Calculated properties

Crystal, Space group, Case, measured, Theory, Result
GaInBAs3, P3m1, "Sn_As center (next to 3 B and 1 Ga), 1 out of 12", -, PBE, lattice constant a 3.942 Å; lattice constant c 10.01 Å; mean distance from the doped site to its 4 nearest neighbours 2.491 Å; change in volume per atom 1.005 %
HfMnO3, R3c, "Cu_Mn center, 1 out of 8", -, PBE, lattice constant a 5.358 Å; lattice constant c 14.53 Å; mean distance from the doped site to its 6 nearest neighbours 2.505 Å; change in volume per atom -0.538 %
CrSiTe3, R-3, -, "a = 6.772, c = 20.671 Å (layered rhombohedral, hexagonal setting, powder XRD), density = 5.621 g/cm³ (hexagonal, calculated from X-ray cell)", r²SCAN+D3(BJ), lattice constant a 6.796 Å; lattice constant c 20.77 Å; density 5.552 g/cm³; mean distance to the nearest neighbour 2.520 Å; mean spacing of the layers 6.922 Å
NbZr2Hf5N8, Pm, "O_N center (site 4 of 8), 6.25% O doping", -, PBEsol, lattice constant a 6.374 Å; lattice constant b 3.175 Å; lattice constant c 9.528 Å; mean distance from the doped site to its 6 nearest neighbours 2.326 Å; change in volume per atom 0.064 %
Li4GeO4, Cmcm, "Sb substituting for Ge, 1 in 4", -, PBEsol, lattice constant a 7.985 Å; lattice constant b 7.308 Å; lattice constant c 6.085 Å; mean distance from the doped site to its 4 nearest neighbours 1.986 Å; change in volume per atom 3.031 %
Al3Cs, F222, "Cd_Al center (4-fold site), 1 out of 18", -, r²SCAN, lattice constant a 9.209 Å; lattice constant b 9.206 Å; lattice constant c 16.03 Å; mean distance from the doped site to its 4 nearest neighbours 2.716 Å; change in volume per atom 1.041 %
TaW3, Fm-3m, -, -, PBEsol, lattice constant a 6.361 Å
NaNO3, C2/c, "P substituting for N, 1 in 6", -, PBEsol, lattice constant a 8.956 Å; lattice constant b 5.166 Å; lattice constant c 6.218 Å; mean distance from the doped site to its 3 nearest neighbours 1.489 Å; change in volume per atom 1.867 %
CrCsS2, R-3m, -, -, r²SCAN, lattice constant a 3.719 Å; lattice constant c 23.17 Å; density 4.471 g/cm³; mean distance to the nearest neighbour 2.706 Å; shortest distance between two atoms 2.477 Å
ilmenite-type TiZnO3, R-3, -, "a = 5.08, c = 13.933 Å (ilmenite)", PBE, lattice constant a 5.122 Å; lattice constant c 14.07 Å
HfZr2N3, P-3m1, -, -, PBEsol, lattice constant a 3.203 Å; lattice constant c 7.867 Å; density 9.573 g/cm³; mean distance to the nearest neighbour 2.251 Å; shortest distance between two atoms 2.237 Å
GaAs, I-4m2, "Er_Ga center, (001)-oriented, in-plane biaxial strain of +3%, 1 of 16 sites doped", -, PBEsol, lattice constant a 4.127 Å; lattice constant c 5.577 Å; mean distance from the doped site to its 4 nearest neighbours 2.737 Å; change in volume per atom 1.444 %
NbTiGe4, F222, -, -, r²SCAN, lattice constant a 5.015 Å; lattice constant b 8.674 Å; lattice constant c 8.821 Å
TaMo3S8, P-6m2, "N substituting for S (site 1 of 4), 12.5% N", -, r²SCAN+D3(BJ), lattice constant a 3.173 Å; lattice constant c 24.00 Å; mean distance from the doped site to its 3 nearest neighbours 2.035 Å; change in volume per atom -4.538 %
ordered TiGe0.5Si1.5, C2, "Cu_Ge center, 1 out of 6", -, PBEsol, lattice constant a 4.809 Å; lattice constant b 8.248 Å; lattice constant c 4.919 Å; mean distance from the doped site to its 10 nearest neighbours 2.630 Å; change in volume per atom -0.163 %
ordered Mg0.5Zn0.5O, R3m, -, -, LDA, lattice constant a 3.195 Å; lattice constant c 31.15 Å; density 4.401 g/cm³; mean distance to the nearest neighbour 1.950 Å; shortest distance between two atoms 1.945 Å
CoNi3Si8, P4/mmm, "Mn substituting for Ni (site 2 of 2), 1 in 12", -, LDA, lattice constant a 3.754 Å; lattice constant c 10.63 Å; mean distance from the doped site to its 8 nearest neighbours 2.279 Å; change in volume per atom -0.191 %
Ni2Fe2B3, C2/c, -, -, PBEsol, lattice constant a 6.371 Å; lattice constant b 4.809 Å; lattice constant c 7.755 Å; β of the conventional cell 103.7 °
Cu2InGaSe4, I-4, "Ge substituting for Ga, 1 in 4", -, PBEsol, lattice constant a 5.681 Å; lattice constant c 11.37 Å; mean distance from the doped site to its 4 nearest neighbours 2.549 Å; change in volume per atom 1.032 %
ordered Sn0.5Ge0.5, F-43m, -, -, PBEsol, lattice constant a 6.116 Å
Heusler GaMnCo2, -, -, a = 5.767 Å (Heusler), PBE, lattice constant a 5.711 Å; density 8.650 g/cm³; mean distance to the nearest neighbour 2.473 Å; shortest distance between two atoms 2.473 Å
BiTa2Ge2Sb, P4mm, -, -, PBEsol, lattice constant a 3.755 Å; lattice constant c 8.219 Å; density 12.01 g/cm³; mean distance to the nearest neighbour 2.761 Å; mean distance from Ta to its 9 nearest neighbours 2.845 Å
L12 LaSn3, Pm-3m, -, a = 4.782 Å (ordered Cu3Au type), PBE, lattice constant a 4.815 Å; density 7.366 g/cm³; mean distance to the nearest neighbour 3.404 Å; mean distance from Sn to its 12 nearest neighbours 3.404 Å
ZnCd2S3, P3m1, "As_S center (next to 4 Cd), 1 out of 12", -, r²SCAN, lattice constant a 4.017 Å; lattice constant c 10.13 Å; mean distance from the doped site to its 4 nearest neighbours 2.584 Å; change in volume per atom 0.742 %